First-principles data

[r2SCAN meta-GGA] La2Cu2O5 [Pbam]: bandgap pressure coefficient αP = -10.9 meV/GPa, theoretical V(dE_g/dV) = 1.47 eV, log-log slope of magnetic moment versus volume = 0.26, bulk modulus −V(∂P/∂V) = 135 GPa
[r2SCAN+rVV10] Ba2Bi3Sb2 [C2/m]: theoretical Eg = 0.00 eV
[r2SCAN meta-GGA] CaMg2Ni2 [I4/mmm]: E_f = -0.04 eV atom⁻¹
[r2SCAN meta-GGA] V4FeGaC2 [P-6m2]: hyperbolic spectral bandwidth Δ(ħω) = 0.00 eV, mean imaginary dielectric constant ε₂ due to interband transitions at wavelengths of 800 to 2500 nm = 40
[r2SCAN meta-GGA] Sb3O4F [P2/c]: main component Vzz of the EFG tensor at F = -4.76 ×10²¹ V/m², electric field gradient asymmetry η at the fluorine nucleus = 0.80
[r2SCAN meta-GGA] LaRuCu [Imma]: volume-normalised absorption cross-section of a small spherical particle in water over 400–700 nm = 12 μm²/μm³, volume-normalised absorption cross-section of a small spherical particle in water over 700–1350 nm = 3.5 μm²/μm³
[r2SCAN+SOC] Zn4ZrTiO8 [C2/m]: valence-band spin splitting Δv = 0.00 meV, valence-band spin-splitting coefficient α = 0.00 eV Å, SOC-induced conduction-band spin splitting = 0.00 meV, k-linear conduction-band spin-splitting coefficient = 0.00 eV Å
[r2SCAN+rVV10] La6PtTe2 [P-62m]: occupation n_5d per La atom = 2.3, centre of gravity of the occupied La 5d states with respect to the Fermi energy = -1.75 eV, occupation n_4f per La atom = 0.1, centre of gravity of the occupied La 4f states with respect to the Fermi energy = -1.60 eV, occupation n_5d per Pt atom = 8.8, centre of gravity of the occupied Pt 5d states with respect to the Fermi energy = -3.62 eV
[HSE06 hybrid DFT] Na2PtF6 [P321]: theoretical direct band gap = 5.06 eV, theoretical band gap with SOC = 4.82 eV, theoretical Eg^dir (with SOC) = 4.82 eV
[HSE06 hybrid DFT] C22H22Cl2S2 [P-1]: theoretical direct band gap = 3.40 eV, theoretical band gap with SOC = 3.25 eV
[r2SCAN meta-GGA] Ta4Nb3Cr [P4/mmm]: total magnetic moment per atom = 0.00 μB/atom
[r2SCAN meta-GGA] LaMgPt2Ge2 [P-3m1]: mean imaginary dielectric constant ε₂ due to interband transitions at wavelengths of 800 to 2500 nm = 22
[r2SCAN+U shifted to the HSE06 gap] Cs2U3(HPO3)4(PO4)2 [C2/m]: E_onset (direct absorption, α = 1/μm) = 3.51 eV, theoretical blueshift of the absorption onset from the bandgap = 0.13 eV, E_onset (direct absorption, α = 10/μm) = 6.22 eV, direct absorption coefficient at 589 nm = 0.00 per μm, ideal solar cell efficiency η (thickness L = 0.5 μm, direct absorption) = 0.7 %
[HSE06 hybrid DFT] AgMnO3 [Cmmm]: theoretical Eg = 0.00 eV
[r2SCAN meta-GGA] Ag5Zn4In [P4/mmm]: silver 4d density of states at the Fermi energy per eV per silver atom = 0.034, zinc 3d density of states at the Fermi energy per eV per zinc atom = 0.004, indium 5s density of states at the Fermi energy per eV per indium atom = 0.15, indium 5p density of states at the Fermi energy per eV per indium atom = 0.31
[r2SCAN meta-GGA] hcp Zn [P63/mmc]: real part ε1 of the complex permittivity for 633 nm light = -14, Im(ε) at 633 nm = 58
[r2SCAN+rVV10] CH7CuN9 [C2/c]: average atomic basin volume of copper from Bader analysis = 9.8 Å³, average atomic basin volume of carbon from Bader analysis = 7.0 Å³, average atomic basin volume of nitrogen from Bader analysis = 13.1 Å³, average atomic basin volume of hydrogen from Bader analysis = 3.5 Å³
[r2SCAN meta-GGA] La2Mg4NiCu [Amm2]: imaginary dielectric function ε2 (interband only) at 3 eV = 9.2, imaginary dielectric function ε2 (interband only) at 5 eV = 4.9
[r2SCAN meta-GGA] La2ScAl3 [R-3m] (remark: metallic, and in good metals electrons carry most of the heat): K/G = 1.33, longitudinal sound velocity = 5.16 km/s, sound velocity vT (shear mode) = 3.16 km/s, Debye velocity = 3.49 km/s, Debye temperature = 358 K, theoretical minimum κL = 0.76 W/m·K
[r2SCAN meta-GGA] Cs2Al2Si3O10 [Fdd2]: E(VB) − E(VB−1) = 0.00 eV
[GW (G0W0 from r2SCAN)] C [Fd-3m]: theoretical direct band gap = 7.60 eV, renormalisation factor Z at the valence-band maximum = 0.84, QP weight at the CBM = 0.85 [observed: smallest direct gap 7.3 eV (ultraviolet reflectance with Kramers-Kronig analysis)]
[r2SCAN meta-GGA] Pd4AuBi [C2/m]: ωp = 4.98 eV, vF,rms = 6.34 ×10⁵ m/s, ρ0 × λ = 13.4 ×10⁻¹⁶ Ω m², minimum plasma frequency = 4.21 eV, maximum plasma frequency = 5.68 eV, ρ0λ along the best axis = 10.6 ×10⁻¹⁶ Ω m²
[r2SCAN meta-GGA] MnNi6Sb [P-6m2] (remark: metallic, and in good metals electrons carry most of the heat): K/G = 2.54, longitudinal sound velocity = 5.45 km/s, sound velocity vT (shear mode) = 2.77 km/s, Debye velocity = 3.10 km/s, Debye temperature = 404 K, theoretical minimum κL = 1.2 W/m·K
[r2SCAN+rVV10] Pb3GeBr6Cl2 [C2/m]: me*[010] = 0.26 m₀, out-of-plane (⊥ ab) electron effective mass m* = 0.46 m₀, electron effective mass along a = 0.87 m₀